1. V-Fe-Co compound VFeCo2 (P4/mmm, no. 123): r2SCAN meta-GGA volume 11.7 Å³ per atom
2. CuCl (F-43m), no spin: r2SCAN meta-GGA volume 51.3 Å³ per atom [observed: CuCl (P63mc): volume 21.25 Å³/atom (diffraction)]
3. manganese rhodium boride MnRh6B3 (P6_3mc, no. 186): r2SCAN meta-GGA volume 11.7 Å³ per atom
4. CsVF3 (P63/mmc): DFT (PBE) volume 19.0 Å³ per atom
5. calcium iron oxide Ca4FeO5 (R-3m, no. 166): r2SCAN+rVV10 volume 12.7 Å³ per atom
6. manganese ruthenium oxide MnRuO4 (I4_1md, no. 109): r2SCAN+U volume 10.0 Å³ per atom
7. silver tantalum molybdenum sulfide AgTaMo2S6 (Cm, no. 8): HSE06 hybrid DFT volume 19.9 Å³ per atom
8. Mn2O3F (Amm2, no. 38): r2SCAN+U volume 10.4 Å³ per atom
9. Np2Ir3In (P63/mmc): r2SCAN meta-GGA volume 19.2 Å³ per atom
10. cesium sodium actinium chloride Cs2NaAcCl6 (Fm-3m, no. 225): r2SCAN0 volume 34.8 Å³ per atom
11. AlAsO4 (Pnc2, no. 30): r2SCAN meta-GGA volume 8.8 Å³ per atom [observed: AlAsO4 (P3121): volume 13.66 Å³/atom (diffraction)]
12. Tl2Ag2GeTe4 (Fmm2, no. 42): r2SCAN+rVV10 volume 29.6 Å³ per atom
13. PCl4 (Cm, no. 8): r2SCAN+D4 volume 27.8 Å³ per atom
14. scandium aluminum oxide ScAl3O6 (R3, no. 146): r2SCAN meta-GGA volume 9.2 Å³ per atom
15. Na2GeTeO6 (P2_1/c, no. 14): r2SCAN meta-GGA volume 10.3 Å³ per atom [observed: Na2GeTeO6 (P-31c): volume 11.96 Å³/atom (diffraction)]
16. Na3YP6O18 (P312, no. 149): r2SCAN meta-GGA volume 13.6 Å³ per atom